{"formula": "ordered HfIn0.5Al0.5", "sg": "P4/mmm", "xc": "HSE", "average volume per atom [A^3/atom]": 20.1}
{"formula": "Al2Ag2Ba(100)", "sg": "P4/nmm", "case": "4.6 Å film", "xc": "HSEsol", "work function Φ [eV]": 3.03}
{"formula": "CrKS2(11-20)", "sg": "P-3m1", "case": "3.6 Å film", "xc": "PET-OMat-S (machine-learned potential)", "surface formation energy [J m-2]": 0.33}
{"formula": "AgSbTe2", "sg": "C2/m", "case": "(010) surface, 4.3 Å film", "xc": "PET-OMat-S (machine-learned potential)", "surface formation energy [J m-2]": 0.14}
{"formula": "Sn3Sc10Sb3", "sg": "P31m", "case": "indium on the antimony site (In_Sb), 1 in 9", "xc": "r2SCAN+D3(BJ)", "density of states N(E) averaged over approximately EF ± 0.4 eV [states/eV per atom]": 0.730}
{"formula": "Pb4Se3", "sg": "C2/m", "xc": "HISS", "computed E_gap [eV]": 0.00}
{"formula": "In2Al2PAs3", "sg": "P3m1", "case": "neutral P-on-In antisite (site 2 of 2), 32-atom cell", "xc": "HSE", "computed widest gap in the density of states around EF [eV]": 0.350, "computed energy separation between the highest filled and lowest empty states [eV]": 0.350}
{"formula": "Al6Cu3Ni", "sg": "P3m1", "case": "neutral vacant copper site (Va_Cu) (site 3 of 3), 30-atom cell, from the pure elements", "xc": "MS2", "remark": "doubtful: it includes the strain energy of another functional's geometry", "formation energy E_f [eV]": 0.77}
{"formula": "SnSr3Ge2F18", "sg": "Immm", "xc": "HSE", "computed E_gap [eV]": 8.22}
{"formula": "K7TaAs4", "sg": "Pmn21", "case": "neutral K vacancy (16-fold site), 24-atom cell, from the pure elements", "xc": "r2SCAN+rVV10", "formation energy E_f [eV]": 1.23}
{"formula": "Ga2Rh4La3(010)", "sg": "C2/m", "case": "4.2 Å film", "xc": "HSE", "density of states N(E) averaged over approximately EF ± 0.2 eV [states/eV per atom]": 0.541}
{"formula": "Sn2Ir", "sg": "Fm-3m", "xc": "mBEEF", "density of states N(E) averaged over approximately EF ± 0.4 eV [states/eV per atom]": 0.426}
{"formula": "Pt4Zr3", "sg": "R-3", "case": "aluminum on the platinum site (Al_Pt) (site 1 of 3), 1 in 16", "xc": "WC", "density of states N(E) averaged over approximately EF ± 0.4 eV [states/eV per atom]": 0.649}
{"formula": "Sn2V5Ti", "sg": "P-4m2", "case": "hafnium on the titanium site (Hf_Ti), 1 in 4", "xc": "HSE", "remark": "doubtful: the cells may differ in a second way, such as a distortion that only some of them made, so their differences needn't come from the stated change", "energy of substitution [eV]": 0.48}
{"formula": "ZrCu2Tl2S4", "sg": "P-1", "case": "antimony on the sulfur site (Sb_S) (3-fold site), 1 in 12", "xc": "BEEF-vdW", "remark": "doubtful: the moment doesn't fit the electron count, so bands are partly filled on this k-mesh", "total spin moment ms of the cell [μ_B]": 0.777, "largest local spin magnetic moment μ_spin [μ_B]": 0.094}
{"formula": "Ag4Sn2Se5", "sg": "R-3m", "case": "(10-11) surface, 7.2 Å film", "xc": "BLYP", "density of states N(E) averaged over approximately EF ± 0.2 eV [states/eV per atom]": 0.565}
{"formula": "Ni3Pt(10-10)", "sg": "R-3m", "case": "4.5 Å film", "xc": "DFT-LDA", "density of states N(E) averaged over approximately EF ± 0.2 eV [states/eV per atom]": 2.063, "DOS spin polarization near EF [%]": -73.57, "largest local spin magnetic moment μ_spin [μ_B]": 0.829}
{"formula": "TiCo2Si", "sg": "Fm-3m", "expt.": "formation enthalpy -245.6 kJ/mol (powder, 298 K, high-temperature direct synthesis calorimetry)", "xc": "GGA-PBEsol", "formation enthalpy [eV atom⁻¹]": -0.73}
{"formula": "ThBaK2S4", "sg": "P2/m", "case": "antimony on the sulfur site (Sb_S) (next to 2 Ba, 3 K and 1 Th), 1 in 16", "xc": "r2SCAN+D4", "total spin moment ms of the cell [μ_B]": 1, "largest local spin magnetic moment μ_spin [μ_B]": 0.543}
{"formula": "PdCs2H4", "sg": "P4_2/mnm", "xc": "r²SCAN", "Hill-averaged shear modulus GH [GPa]": 4.97, "Young's modulus (Voigt–Reuss–Hill average) [GPa]": 13.20, "single-crystal elastic constant C11 [GPa]": 21.94, "single-crystal elastic constant C12 [GPa]": 9.82, "single-crystal elastic constant C13 [GPa]": 8.58, "single-crystal elastic constant C33 [GPa]": 17.49}
{"formula": "BeSr3N2O", "sg": "P4/mmm", "case": "lithium on the beryllium site (Li_Be), 1 in 4", "xc": "MS1", "energy of substitution [eV]": 2.78}
{"formula": "Rb3KNa2Bi2", "sg": "P3m1", "case": "neutral Bi vacancy (site 2 of 2), 32-atom cell", "xc": "r²SCAN", "average outward breathing displacement of the defect's nearest neighbours [Å]": 0.181, "max. displacement of host atoms [Å]": 0.183}
{"formula": "ordered ZnS0.125Te0.875", "sg": "R3m", "case": "neutral vacant tellurium site (Va_Te) (site 4 of 7), 48-atom cell, from the pure elements", "xc": "PET-OMAD-S (machine-learned potential)", "remark": "doubtful: the cells may differ in a second way, such as a distortion that only some of them made, so their differences needn't come from the stated change", "formation energy E_f [eV]": 3.01}
{"formula": "Ga4Pd3Ba", "sg": "P4/mmm", "case": "gold on the palladium site (Au_Pd) (8-fold site), 16.7% Au", "xc": "HSE", "density of states N(E) averaged over approximately EF ± 0.4 eV [states/eV per atom]": 0.343}
{"formula": "Mo3Te4", "sg": "R-3", "case": "sulfur on the tellurium site (S_Te) (3-fold site), 1 in 16", "expt.": "undoped Mo3Te4 (hR15, R-3): band gap 0 eV (a metal, no gap)", "xc": "GGA-PBEsol", "computed widest gap in the density of states around EF [eV]": 0.526, "computed energy separation between the highest filled and lowest empty states [eV]": 0.022}
{"formula": "AlAu2Sr2", "sg": "Fdd2", "case": "neutral interstitial oxygen atom (O_i), 30-atom cell", "xc": "HSE", "density of states N(E) averaged over approximately EF ± 0.4 eV [states/eV per atom]": 0.425}
{"formula": "RhIrLaSb2(100)", "sg": "P4/nmm", "case": "6.8 Å film", "xc": "r²SCAN", "density of states N(E) averaged over approximately EF ± 0.2 eV [states/eV per atom]": 0.727}
{"formula": "Co2TaB4(001)", "sg": "Immm", "case": "18.5 Å film", "xc": "HISS", "computed E_gap [eV]": 0.00}
{"formula": "SnAg2(100)", "sg": "I4/mmm", "case": "5.5 Å film", "xc": "r²SCAN", "density of states N(E) averaged over approximately EF ± 0.2 eV [states/eV per atom]": 0.277}
{"formula": "Au3PdLa2Ge4", "sg": "P4mm", "case": "platinum on the gold site (Pt_Au) (5-fold site), 1 in 12", "xc": "GGA-PBEsol", "density of states N(E) averaged over approximately EF ± 0.4 eV [states/eV per atom]": 0.386}
{"formula": "V3Mo2Rh", "sg": "P4/mmm", "case": "(110) surface, 6.4 Å film", "xc": "r²SCAN", "density of states N(E) averaged over approximately EF ± 0.2 eV [states/eV per atom]": 1.058}
{"formula": "Nb5Ru", "sg": "C2/m", "xc": "SG4", "density of states N(E) averaged over approximately EF ± 0.4 eV [states/eV per atom]": 0.820}